Computed values

## InSb3S6 (R3m, no. 160), +6.75% shear strain between [11-20] and [1-100]
PBE+D3(BJ) results
calculated band-gap energy: 0.33 eV

## TeBr2 (tellurium dibromide) (P4_2/mnm, no. 136)
r2SCAN+D3(BJ) results
mass density: 3.756 g/cm³
avg. NN distance rNN: 2.781 Å
cell parameter a: 8.116 Å
cell length c: 3.858 Å
average distance from the Br site to its 2 nearest neighbors: 2.781 Å
experiment: TeBr2 (phase not stated): density 5.24 g/cm³

## TaNbRu6 (P4/mmm), +1.5% uniaxial strain along [100], other dimensions held
PBEsol results
density of electronic states g(E) within roughly 0.2 eV on either side of the Fermi level: 1.160 states/eV per atom
uniaxial normal stress (compression negative): 6.199 GPa

## SnGeSi2O8 (Imm2, no. 44)
LDA results
mh* (harmonic average over directions): 1.317 m_e

## Ti2Nb3CrN6 (Cm)
PBEsol results
density of electronic states g(E) within roughly 0.4 eV on either side of the Fermi level: 0.502 states/eV per atom
spin polarization near EF: 6.67 %
highest spin magnetic moment among all atomic sites: 2.203 μ_B

## Al12MoNbTi2 (Pmmm, no. 47)
PBEsol results
cell parameter a: 3.803 Å
lattice constant b: 7.602 Å
cell length c: 8.514 Å
mass density: 4.105 g/cm³
avg. NN distance rNN: 2.684 Å
minimum first-shell distance around Ti: 2.682 Å

## fluorite-type CoSi2 (Fm-3m), +2% uniaxial strain along [111]
PBE results
density of electronic states g(E) within roughly 0.2 eV on either side of the Fermi level: 0.359 states/eV per atom
Fermi-surface average of vF: 7.175 10⁵ m/s
strain energy per atom: 3.418 meV/atom
uniaxial normal stress (compression negative): 4.194 GPa

## HfTeF2 (P4/mmm, no. 123)
MS2 results
remark: doubtful
softest optical mode frequency at q = 0 (negative if unstable): -96.70 cm^-1

## VCsBr3 (P6_3/mmc, no. 194), +3% biaxial strain in the (10-10) plane
r2SCAN results
remark: not the ground state
cell volume per atom: 34.1 Å^3/atom
experiment: unstrained VCsBr3 (P63/mmc): volume 31.36 Å³/atom (diffraction)

## TiTe2 (titanium ditelluride), 2D sheet
SevenNet-0 (machine-learned potential) results
E_form: -0.75 eV per atom

## GaInCu2Se4 (I-4, no. 82), +3% uniaxial strain along [001]
PET-OMat-S (machine-learned potential) results
cell volume per atom: 24.1 Å^3/atom

## InAl3PAs3 (Pm)
HSE06@PBE results
calculated Eg (direct): 1.951 eV

## WNbSr2O6 (P4/m, no. 83), at 4 GPa
PBEsol results
density of electronic states g(E) within roughly 0.2 eV on either side of the Fermi level: 0.240 states/eV per atom

## Sc5InN6 (P2/m), +1.6% biaxial strain in the (001) plane
HSE06 results
calculated band-gap energy: 1.50 eV

## V6NaO15 (Cm, no. 8)
r2SCAN results
net spin moment: 0.04 μB per atom

## ordered Sn0.2Si0.8C (R3m, no. 160)
GFN1-xTB (tight binding) results
elastic stiffness c13: 82.28 GPa
elastic stiffness c33: 422.9 GPa
elastic stiffness c44: 92.16 GPa

## Ag5FeGe2O8 (C2)
r2SCAN results
highest spin magnetic moment among all atomic sites: 4.020 μ_B

## VTlCaO4 (P2_12_12_1, no. 19)
r2SCAN results
highest spin magnetic moment among all atomic sites: 0.000 μ_B

## PbSi7 (I-42m, no. 121)
r2SCAN results
cell volume per atom: 22.0 Å^3/atom

## zinc-blende copper(I) bromide, -0.8% uniaxial strain along [110]
PBEsol results
mass density: 5.468 g/cm³
avg. NN distance rNN: 2.418 Å
minimum first-shell distance around Cu: 2.418 Å
longest Cu bond length in the first coordination shell: 2.420 Å
average transverse strain: 0.310 %
experiment: unstrained CuBr (F-43m): density 5.1 g/cm³

## NiPdGeSi (Pm, no. 6), +4.5% biaxial strain in the (001) plane
PBEsol results
density of electronic states g(E) within roughly 0.2 eV on either side of the Fermi level: 0.264 states/eV per atom
strain energy per atom: 34.70 meV/atom
⟨σ∥⟩ (tension positive): 8.045 GPa

## SnPt2Se6 (P-3m1), +3% uniaxial strain along [0001]
PBE+D3(BJ) results
average transverse strain: -0.432 %

## Au4NF (I-4m2, no. 119)
PBEsol results
E_form: 0.46 eV per atom

## Ga4PAs2Sb (Amm2)
PBE results
remark: without LO-TO splitting
highest phonon wavenumber at q = 0 (without LO–TO splitting): 317 cm^-1